Formula & Space group & Case & Theory & V/N [Å³/atom] & measured \\
\hline
Bi2SnS5 & Pbam & - & r2SCAN & 23.8 & - \\
ScCrF5 & C2/m, No. 12 & - & PBEsol & 15.2 & - \\
NaZnPO4 & P21/c & - & PBEsol & 13.8 & volume = 12.75 Å³/atom (diffraction) \\
InAs & I-4m2 & - & PBE & 23.4 & InAs (F-43m): volume = 27.79 Å³/atom (diffraction) \\
Na2Ag2F9 & C2 & - & r2SCAN & 14.2 & - \\
Pd2BeI & P4/nmm, No. 129 & - & r2SCAN+rVV10 & 18.7 & - \\
Sc3P & Pnma, No. 62 & - & r2SCAN & 20.6 & - \\
dicesium chromium tetrachloride & I41md, No. 109 & - & PBE & 35.1 & - \\
Sc3TiVSi5 & Ama2, No. 40 & - & PBE & 16.4 & - \\
TaNbN2 & Imm2, No. 44 & - & r2SCAN & 10.8 & - \\
BeIF & Cmc21, No. 36 & - & HSE06+D3 & 22.1 & - \\
BaMn3O4 & I-42m & - & r2SCAN+U & 14.9 & - \\
Cu2As2O7 & C2/c & - & r2SCAN & 12.6 & volume = 12.40 Å³/atom (293 K, diffraction) \\
RhAsTe & Pmn21, No. 31 & - & r2SCAN+rVV10 & 20.4 & - \\
Heusler ErPd2Sn & - & - & PBE & 19.3 & volume = 18.73 Å³/atom (diffraction) \\
USnP2 & P4/nmm, No. 129 & - & PBE & 22.4 & - \\
MnNbF6 & P-1 & - & r2SCAN+U+rVV10 & 13.7 & MnNbF6 (R-3): volume = 15.07 Å³/atom (4 K, diffraction) \\
EuAuIn2 & Cmcm, No. 63 & - & PBE & 25.2 & volume = 24.37 Å³/atom (diffraction) \\
Ni2MnS3 & P-3m1, No. 164 & - & r2SCAN+rVV10 & 15.5 & - \\
infinite-layer SrFeO2 & - & - & r2SCAN+U+rVV10 & 13.7 & volume = 13.84 Å³/atom (diffraction) \\
Sc2TiFeRu4 & I41/amd, No. 141 & - & r2SCAN & 14.9 & - \\
cubic iron monogermanide & - & - & PBE & 12.7 & volume = 12.89 Å³/atom (diffraction) \\
MnFeGe3 & P3m1 & - & PBE & 14.9 & - \\
ZrMn & Pm-3m & no spin & r2SCAN & 16.0 & - \\
ScMnCo3Ni & R3m & - & r2SCAN & 12.9 & - \\
MgCrO2 & I4/mcm, No. 140 & - & r2SCAN+U & 10.7 & - \\
KYb(CO3)2 & R-3, No. 148 & - & r2SCAN & 13.7 & - \\
Rb2CuFeCl6 & R-3m, No. 166 & - & r2SCAN+rVV10 & 23.9 & - \\
Cs2HgTe & Fm-3m, No. 225 & - & r2SCAN+rVV10 & 43.4 & - \\
Mg3Sc2Si3O12 & I-42d, No. 122 & - & r2SCAN & 10.7 & - \\
CsGaS2-mC16 & C2/c & - & vdW-DF3-opt2 & 30.0 & volume = 30.83 Å³/atom (diffraction) \\
Cd2AlSbO6 & P21/c & - & r2SCAN & 10.9 & - \\